{"formula": "HfWS2Se2", "sg": "P-3m1", "xc": "LDA", "density of states within about 0.2 eV of the Fermi energy [states/eV per atom]": 0.258}
{"formula": "ordered TiGe0.4Si0.6", "sg": "P2/m, No. 10", "case": "under 4.5 GPa pressure", "xc": "revTPSS", "remark": "doubtful", "density of states within about 0.2 eV of the Fermi energy [states/eV per atom]": 0.516}
{"formula": "HfIrSi", "sg": "P-62m, No. 189", "xc": "HSE06", "density of states within about 0.2 eV of the Fermi energy [states/eV per atom]": 0.275}
{"formula": "Sc3Hf2N4", "sg": "R-3m", "case": "+1% uniaxial strain along [0001]", "xc": "PBEsol", "density of states within about 0.2 eV of the Fermi energy [states/eV per atom]": 0.320, "elastic strain energy [meV per atom]": 1.165, "uniaxial normal stress (compression negative) [GPa]": 2.805}
{"formula": "CrCo4Ga3", "sg": "P4/mmm, No. 123", "case": "under 16 GPa pressure", "xc": "HISS", "density of states within about 0.2 eV of the Fermi energy [states/eV per atom]": 0.295, "spin polarisation near the Fermi level [%]": -15.48, "largest atomic spin magnetic moment [μ_B]": 2.191}
{"formula": "Cr5Si", "sg": "P-3m1", "case": "on the lattice of Fe5Si", "xc": "mBEEF", "density of states within about 0.2 eV of the Fermi energy [states/eV per atom]": 0.824}
{"formula": "SrLaPt2P2", "sg": "P-3m1, No. 164", "case": "+2% (0001) biaxial strain, out-of-plane dimension fixed", "xc": "PBEsol", "density of states within about 0.2 eV of the Fermi energy [states/eV per atom]": 0.235, "elastic strain energy [meV per atom]": 15.61, "mean in-plane stress σ_∥ (positive = tensile) [GPa]": 5.805}
{"formula": "CuSn2Te3", "sg": "Immm, No. 71", "case": "+2.4% [100] uniaxial strain", "xc": "LDA", "density of states within about 0.2 eV of the Fermi energy [states/eV per atom]": 0.425}
{"formula": "La2FeTe", "sg": "R-3m, No. 166", "case": "keeping the La2GaTe lattice", "xc": "r2SCAN", "density of states within about 0.2 eV of the Fermi energy [states/eV per atom]": 0.790, "average electron speed at the Fermi level [10⁵ m/s]": 2.765, "spin polarisation near the Fermi level [%]": -12.67, "G_H [GPa]": 12.06, "Young's modulus E in the Hill approximation [GPa]": 32.60, "C11 [GPa]": 53.41}
{"formula": "FeCo2InN", "sg": "P4/mmm, No. 123", "xc": "rMGGAC", "density of states within about 0.2 eV of the Fermi energy [states/eV per atom]": 0.592, "spin polarisation near the Fermi level [%]": -62.78, "largest atomic spin magnetic moment [μ_B]": 1.997}
{"formula": "TiNbCo5Ni", "sg": "Pmm2", "case": "on the lattice of TiNbCo5Al", "xc": "PBEsol", "density of states within about 0.2 eV of the Fermi energy [states/eV per atom]": 1.039, "spin polarisation near the Fermi level [%]": -48.08, "largest atomic spin magnetic moment [μ_B]": 1.057}
{"formula": "Ca2Co2SiN", "sg": "Immm", "case": "-1% biaxial strain in the (010) plane", "xc": "PBEsol", "density of states within about 0.2 eV of the Fermi energy [states/eV per atom]": 0.512, "elastic strain energy [meV per atom]": 1.911, "mean in-plane stress σ_∥ (positive = tensile) [GPa]": -1.880}
{"formula": "MgYCu2", "sg": "Fm-3m, No. 225", "xc": "HISS", "density of states within about 0.2 eV of the Fermi energy [states/eV per atom]": 0.682, "average electron speed at the Fermi level [10⁵ m/s]": 5.623}
{"formula": "TiNi2Si6", "sg": "Immm, No. 71", "case": "+2% (010) biaxial strain, out-of-plane dimension fixed", "xc": "PBEsol", "density of states within about 0.2 eV of the Fermi energy [states/eV per atom]": 0.476, "elastic strain energy [meV per atom]": 9.249, "mean in-plane stress σ_∥ (positive = tensile) [GPa]": 5.169}
{"formula": "LaY2Co4Sn2", "sg": "C2/m, No. 12", "xc": "PBEsol", "density of states within about 0.2 eV of the Fermi energy [states/eV per atom]": 0.887, "spin polarisation near the Fermi level [%]": -7.74, "largest atomic spin magnetic moment [μ_B]": 0.654}
{"formula": "Zr5Si4", "sg": "R-3m, No. 166", "case": "under biaxial strain of +0.75% in the (0001) plane", "xc": "SG4", "density of states within about 0.2 eV of the Fermi energy [states/eV per atom]": 0.358, "mean in-plane stress σ_∥ (positive = tensile) [GPa]": 0.586}
{"formula": "β-molybdenum monoboride", "sg": "Cmcm, No. 63", "xc": "MVS", "remark": "doubtful: the k-mesh, or the interpolation on it, may be too coarse", "density of states within about 0.2 eV of the Fermi energy [states/eV per atom]": 0.447, "average electron speed at the Fermi level [10⁵ m/s]": 5.822}
{"formula": "MnV", "sg": "Pm-3m, No. 221", "xc": "r²SCAN+SOC", "density of states within about 0.2 eV of the Fermi energy [states/eV per atom]": 0.267}
{"formula": "Zr2TiCu3", "sg": "P4/mmm, No. 123", "xc": "HSE06", "density of states within about 0.2 eV of the Fermi energy [states/eV per atom]": 0.412, "spin polarisation near the Fermi level [%]": -9.34, "largest atomic spin magnetic moment [μ_B]": 1.013}
{"formula": "YCu", "sg": "Cmcm, No. 63", "xc": "PBEsol", "density of states within about 0.2 eV of the Fermi energy [states/eV per atom]": 0.827, "average electron speed at the Fermi level [10⁵ m/s]": 3.153, "G_H [GPa]": 18.66, "Young's modulus E in the Hill approximation [GPa]": 51.61, "ν_VRH": 0.383, "longitudinal sound speed in the polycrystalline material [km/s]": 4.015, "measured": "YCu (Pm-3m): Poisson's ratio = 0.3 (from measured elastic constants)"}
{"formula": "MnCo5Ga2", "sg": "I4/mmm", "case": "+1% biaxial strain in the (110) plane", "xc": "PBEsol", "density of states within about 0.2 eV of the Fermi energy [states/eV per atom]": 0.801, "spin polarisation near the Fermi level [%]": -36.52, "largest atomic spin magnetic moment [μ_B]": 2.727, "elastic strain energy [meV per atom]": 1.284, "mean in-plane stress σ_∥ (positive = tensile) [GPa]": 1.989}
{"formula": "Y4Sb3S", "sg": "Pmm2", "case": "on the lattice of Y4Sb3Se", "xc": "r²SCAN+rVV10", "density of states within about 0.2 eV of the Fermi energy [states/eV per atom]": 0.344}
{"formula": "Co2Pd2Cu", "sg": "I4mm", "xc": "LDA", "density of states within about 0.2 eV of the Fermi energy [states/eV per atom]": 0.831, "spin polarisation near the Fermi level [%]": -47.48, "largest atomic spin magnetic moment [μ_B]": 1.742, "μ_orb of the most magnetic element [μ_B]": 0.070}
{"formula": "ScV2Al4", "sg": "I4/mmm, No. 139", "case": "under 8 GPa pressure", "xc": "TM", "density of states within about 0.2 eV of the Fermi energy [states/eV per atom]": 0.495}